Calculated properties

formula; space group; system; lab value; functional; remark; result
GaIn2Te2Se; #156; Zn substitutional on Ga, 1/4 substitution; -; r2SCAN; -; density of states within about 0.4 eV of the Fermi level 0.362 states/eV per atom
β-tin Si; I41/amd; (001) surface, 7.2 Å film; Si (Fd-3m): surface energy = 1.23 J/m² ({111} implied); RPBE; -; surface energy 0.82 J/m²
CuBiSeO; #129; (100) face, film thickness 5.9 Å; -; PBE+D3; doubtful: it includes the strain energy of another functional's geometry; surface energy 0.82 J/m²
AlYO3; #167; (11-20) face, film thickness 8.0 Å; -; r2SCAN; -; ionization potential 6.71 eV
Zn2CaSb2; #164; (11-20) face, film thickness 4.4 Å; bulk Zn2CaSb2 (P-3m1): band gap = 0.26 eV (polycrystal, thermal gap from the Seebeck maximum); PBE; -; calculated band gap 1.29 eV
Co3Cu; I4/mmm; -; -; MACE-MPA-0 (machine-learned potential); -; volume 11.2 Å³ per atom
Co; -; slab cut parallel to the (0001) plane, roughly 12 Å in thickness, outermost Co sites occupied by Cu; -; PBE; -; "mean distance to the nearest neighbour 2.452 Å; height between the outermost atoms 10.21 Å; distance from a replaced site to the nearest atom of the rest of the film 2.565 Å"
Al2CuCo; #123; (110) face, film thickness 6.0 Å; -; PBEsol; -; work function 4.79 eV